How well do first-principles methods describe PrMgRh (Pnma)?

Volume: calculated: r²SCAN 22.08 Å³/atom; r²SCAN+rVV10 21.87 Å³/atom | expt.: 21.75 Å³/atom (diffraction)